## SnGe3O8 [P3_221], temperature: 300
Boltzmann equation in the hybrid HSE06 results
average lattice thermal conductivity at room temperature from the Boltzmann transport equation (HSE06): 2.63 W/mK
LTC in the most thermally resistive direction at room temperature from the phonon Boltzmann equation at the HSE06 level: 1.80 W/mK
HSE06 Boltzmann-transport lattice thermal conductivity anisotropy (highest/lowest direction) at room temperature: 2.37
average phonon linewidth as a percentage of frequency at room temperature from a BTE calculation at the HSE06 level: 2.20 %
off-diagonal share of the lattice thermal conductivity at room temperature in an HSE06 BTE calculation: 18.00 %

## CuRuZr [Cmcm]
r2SCAN results
G: 52 GPa
Young's modulus: 142 GPa

## Ta5Ge3 [I4/mcm]
r2SCAN results
lowest principal value of ρ_e-ph at room temperature from the r2SCAN functional: 31.31 μΩ·cm
resistivity ratio of the least conductive to the most conductive direction at the r2SCAN level: 1.11
Ziman resistivity ρ_e-ph at T = 77 K (r²SCAN): 5.54 μΩ·cm
r2SCAN phonon-limited TCR at room temperature: 0.356 % per K
r2SCAN Drude scattering time τ at room temperature: 9.3 fs
r2SCAN plasma frequency: 4.04 eV

## Ni3Zn [I4/mmm]
r2SCAN results
ΔH_f: -0.1 eV per atom

## CaCuSi2 [P21/m]
r2SCAN results
ΔH_f: -0.4 eV per atom

## Sc3SnB [Pm-3m]
PBEsol results
atomic volume: 19 Å³/atom
measured: volume 19.10 Å³/atom (diffraction)

## SnFeAg2Te4 [I-42m]
HSE06 results
calculated bandgap energy: 0.6 eV

## half-Heusler CoVSb
r2SCAN, from the optical spectrum results
intraband plasma frequency: 1.87 eV

## Na2Ga2GeS6 [Fdd2]
r2SCAN results
optical dielectric constant: 4.28
wavenumber of the lowest optical phonon at the Γ point: 38 cm-1
highest phonon frequency at Γ with the non-analytical term correction: 416 cm-1
average frequency of the IR-active modes: 98 cm-1

## Cs3SCl [Pnma]
r2SCAN results
high-frequency dielectric constant ε_∞ (r2SCAN): 3.04

## AlNaSe2 [I4/mcm]
perturbation theory (r2SCAN) results
clamped-ion permittivity ε_∞ used for AMSET transport calculations: 5.0

## AlB2 [P6/mmm]
first-order quasi-harmonic phonons in HSE06 (with r2SCAN's k-mesh correction) results
HSE06 volume at room temperature including vibrational effects: 8.57 Å³/atom
degree of cancellation of the positive part of the thermal expansion by negative-γ phonon modes at room temperature with the HSE06 hybrid functional: 0.00 %